Calculated properties

According to DFT (PBEsol), LaOF [P4/nmm] has a volume of 13.9 Å³/atom. Measurements on it find a volume of 16.32 Å³/atom (diffraction).

According to DFT (PBEsol), orthorhombic YAuAl<sub>2</sub> [#63] has a volume of 19.0 Å³/atom.

At the PET-OMAD-S (machine-learned potential) level, hexagonal Be<sub>5</sub>Sc [#191] shows a volume of 10.3 Å³/atom.

According to vdW-DF2, CaPdBr5 [C2/c] (remark: doubtful: it relaxed to a cell whose proportions differ from the given one's by over 8%) has a volume of 32.3 Å³/atom.

According to r2SCAN meta-GGA, tetragonal Tl<sub>2</sub>SeI<sub>4</sub> [#139] has a volume of 42.4 Å³/atom.

According to r2SCAN meta-GGA, MgGaAlSe3Te [P1] has a volume of 27.4 Å³/atom.

According to mBEEF, tetragonal HfPtGe<sub>2</sub> [#129] has a volume of 16.4 Å³/atom.

At the r2SCAN meta-GGA level, Li2HfO3 [Cmmm] shows a volume of 10.6 Å³/atom.

At the r2SCAN meta-GGA level, cubic BaAsO<sub>3</sub> [#225] shows a volume of 13.1 Å³/atom.

According to vdW-DF3-opt2, Cs2HgF5 [P4/mmm] has a volume of 22.9 Å³/atom.

At the vdW-DF3-opt2 level, orthorhombic YRhAuCu [#47] shows a volume of 16.8 Å³/atom.

At the HSE06 hybrid DFT level, Sc2YAl2N5 [R3m] (+3% biaxial strain in the (0001) plane) shows a volume of 11.2 Å³/atom.

According to r2SCAN meta-GGA, Na2AcYS4 [P2/m] (at 1.5 GPa) has a volume of 24.3 Å³/atom.

According to HISS, tetragonal WSiO<sub>4</sub> [#109] has a volume of 9.3 Å³/atom.

According to SOGGA11, Sr4CaS5 [I4/mmm] has a volume of 27.6 Å³/atom.

At the HSE06 hybrid DFT level, c-Zr<sub>3</sub>N<sub>4</sub> [#220] ((001) in-plane biaxial strain of -2%) shows a volume of 10.6 Å³/atom. As measured, unstrained Zr3N4 (I-43d) has a volume of 10.94 Å³/atom (diffraction).

According to r2SCAN meta-GGA, trigonal ScGa<sub>3</sub>N<sub>3</sub>As [#156] has a volume of 14.6 Å³/atom.

At the r2SCAN+SOC level, monoclinic Ag<sub>2</sub>ZnGeSe<sub>2</sub>Te<sub>2</sub> [#5] shows a volume of 27.6 Å³/atom.

At the Stillinger-Weber (force field) level, tetragonal ordered Cd<sub>0.8</sub>Hg<sub>0.2</sub>Se<sub>0.2</sub>Te<sub>0.8</sub> [#82] ([110] axis strained uniaxially by +1.2%) shows a volume of 32.7 Å³/atom.

At the PET-OMAD-S (machine-learned potential) level, chalcopyrite AgTlSe<sub>2</sub> ((100) in-plane biaxial strain of -1.5%) shows a volume of 28.1 Å³/atom. When unstrained AgTlSe2 (P-31m) is measured, the volume is 28.01 Å³/atom (diffraction).

According to PET-OMAD-S (machine-learned potential), rhombohedral ordered LaP<sub>0.5</sub>As<sub>0.5</sub> [#166] has a volume of 28.0 Å³/atom.

According to PET-OMat-S (machine-learned potential), MgSc2C2 [P-3m1] has a volume of 13.5 Å³/atom.

According to SOGGA, Cu2Te2S [C2/m] (+1.5% biaxial strain in the (001) plane) has a volume of 21.7 Å³/atom.

According to HSE06 hybrid DFT, orthorhombic Au<sub>4</sub>PdSn<sub>3</sub> [#25] has a volume of 21.6 Å³/atom.